DFT results

mBJ gives Cd2ZnTe3 [Cm] (under uniaxial strain of +1% in the [001] direction, other dimensions fixed) an electron effective mass of 0.14 electron masses.

mBJ gives YScIn4N6 [Cm] an electron effective mass of 0.42 electron masses.

PBEsol+SOC gives a 2D sheet of SnSSe an electron effective mass of 0.34 electron masses.

DFT-PBE predicts that MgCdSn2O6 [R3] (biaxially strained by +2% in the (0001) plane, cell otherwise fixed) has an electron effective mass of 0.20 electron masses.

GLLB-SC predicts that Si2GeN4 [P21/m] (+2% uniaxial strain along [100]) has an electron effective mass of 0.41 electron masses.

DFT (LDA) predicts that Cs2S3 [Cmc2_1] has an electron effective mass of 0.60 electron masses.

DFT-PBEsol predicts that YLaSiGeO7 [P1] has an electron effective mass of 0.50 electron masses.

PBE+D3(BJ) predicts that ordered GaSe0.75S0.25 [P3m1] (uniaxial strain ε = +1% along [1-100]) has an electron effective mass of 0.13 electron masses.

LAK predicts that CaIn2SbP [P63mc] has an electron effective mass of 0.23 electron masses.

r2SCAN+D3(BJ) gives t-Se ((0001) biaxial strain, ε = +2%) an electron effective mass of 0.26 electron masses.

DFT (LDA) predicts that Sn2ZnO3 [P4mm] (remark: doubtful) has an electron effective mass of 0.82 electron masses.

r2SCAN+rVV10 predicts that CsLiCrO4 [F-43m] has an electron effective mass of 3.57 electron masses.

PBE+SOC gives A-type Y2O3 [P-3m1] an electron effective mass of 0.80 electron masses.

DFT-PBEsol predicts that YScInN3 [P3m1] (uniaxial strain ε = -1% along [0001]) has an electron effective mass of 0.47 electron masses.

DFT-PBEsol predicts that HfZrTi2O8 [Pmm2] (sheared by +1.5% between the [001] and [010] axes) has an electron effective mass of 0.72 electron masses.

rev-vdW-DF2 predicts that ordered MoSe0.25Te1.75 [P3m1] (remark: doubtful) has an electron effective mass of 0.83 electron masses.

DFT-PBEsol predicts that In2AlP2Sb [Imm2] (uniaxial strain ε = -1% along [001]) has an electron effective mass of 0.06 electron masses.

DFT-PBEsol predicts that PbHfO3 [Amm2] ((100) biaxial strain, ε = +1.2%) has an electron effective mass of 0.34 electron masses.

GLLB-SC predicts that NaNbO3 [R3m] has an electron effective mass of 0.79 electron masses.

rev-vdW-DF2 predicts that SnHfO3 [R-3] has an electron effective mass of 0.97 electron masses.

DFT-PBE gives ordered In0.5Ga0.5N [P3m1] (remark: doubtful: the gap is so narrow that the bands may be inverted) an electron effective mass of 0.04 electron masses.

PBE+D3(BJ) predicts that ordered MoS1.5Se0.5 [P2_1/m] (remark: doubtful) has an electron effective mass of 0.84 electron masses.

DFT-PBEsol predicts that CdSe [F-43m] (fixed CdS cell) has an electron effective mass of 0.07 electron masses. In the lab, CdSe (F-43m) shows an electron mass of 0.119 m_e (film, doped, 10.5 nm, 4.2 K, cyclotron resonance).

rSCAN gives H [Cmmm] (sheared by +0.75% between the [010] and [100] axes) an electron effective mass of 0.78 electron masses.